Ge2 Pt3 Si2 Zr1 (space group Pm) / DFT (PBEsol) / bulk modulus K: 145 GPa
CHF3 (space group P63), at 8 GPa / TASK / electron effective mass: 4.51 m_e
Y6Cu6InGe2 (space group C2/m) / DFT (PBEsol) / density of electronic states g(E) within roughly 0.4 eV on either side of the Fermi level: 0.651 states/eV per atom
Pt1 Sn2 Te8 V1 (space group P-3m1) / DFT-LDA (remark: doubtful: it includes the strain energy of another functional's geometry) / ΔH_f: -0.2 eV atom⁻¹
Hf1 S2 Sn1 Te2 (space group P-3m1), (0001) plane strained biaxially by +2%, remaining dimensions unchanged / r2SCAN-L / theoretical E_g: 0.0 eV
Ge2 Nb3 Si1 V3 (space group P-62m), antiferromagnetic order between adjacent (0001) planes / OFR2 (remark: doubtful: it includes the strain energy of another functional's geometry) / relative energy vs. FM start: 83.16 meV per V atom
Ag1 Au1 O2 Pb1 (space group C2/c) / LAK / electron effective mass: 0.45 m_e
Ge3 Mg2 S6 Zn1 (space group P2/m) / DFT (r2SCAN) / crystallographic density D_x: 3.960 g/cm3 / average nearest-neighbor distance: 2.623 Å / lattice parameter along the a axis: 6.452 Å / b lattice parameter: 3.730 Å / length of lattice vector c: 9.135 Å / interaxial angle β in the conventional cell: 90.08 deg
Ag2 V1 (space group Immm) / DFT (PBEsol) (remark: not the ground state; doubtful) / atomic volume: 15 A^3/atom
Pb1 Ti3 (space group Cmcm) / PET-OMat-S (machine-learned potential) / atomic volume: 19 A^3/atom
C4H8N2O2Te (space group P-1) / r2SCAN+D3(BJ) / ΔH_f: -0.1 eV atom⁻¹
C5H3Cl2HgI2N (space group C2/c) / r2SCAN+D3(BJ)+SOC / atomic volume: 19 A^3/atom [measured: volume = 19.44 Å³/atom (110 K, diffraction)]